Calculated properties

Task: estimate the DFT-LDA result for orthorhombic Hf₃Zr₄Si [Pmm2].
Answer: near-Fermi-level density of states (DOS, window half-width ≈ 0.2 eV) 1.058 states/eV per atom

Q: What does GGA-PBE give for rhombohedral Cu₂Cd₃P₁₀ [R3m] (uniaxially strained by +0.5% along [11̄00])?
A: The energy relative to the unstrained structure is 0.180 meV atom⁻¹ and the uniaxial stress (tension positive) is 0.582 GPa.

Task: estimate the GGA-PBE result for rhombohedral sodium indate (NaInO₂) [R3̄m].
Answer: m_e* 0.27 m₀

Q: What does GGA-PBE give for monoclinic Cd₄S₃Te [Cm] (at 4 GPa)?
A: The calculated lowest direct bandgap is 0.494 eV.

Task: estimate the PET-OMat-S+D3(BJ) (machine-learned potential) result for monoclinic In₄Ga₂P₃As₃ [Cm] (+3% biaxial (001) strain at constant perpendicular cell length).
Answer: energy relative to the unstrained structure 19.95 meV atom⁻¹ and average in-plane normal stress (+ tensile, − compressive) 3.948 GPa

Task: estimate the rev-vdW-DF2 result for trigonal PtWS₂Te₂ [P3m1].
Answer: V/N 22.0 Å³/atom

Q: What does MS2 give for orthorhombic Ba₃Hf₂SnO₉ [Cmmm] (at 10 GPa)?
A: The calculated band gap is 4.53 eV.

Q: What does PBE+U give for Ho2MnNiO6 [P21/c]?
A: The length of lattice vector a is 5.247 Å, the b is 5.580 Å, the length of lattice vector c is 9.159 Å and the conventional unit-cell parameter β is 124.5 deg.
In experiments on Ho2MnNiO6 (P21/c), a = 5.218, b = 5.543 Å (powder X-ray diffraction, on the paper's own axes).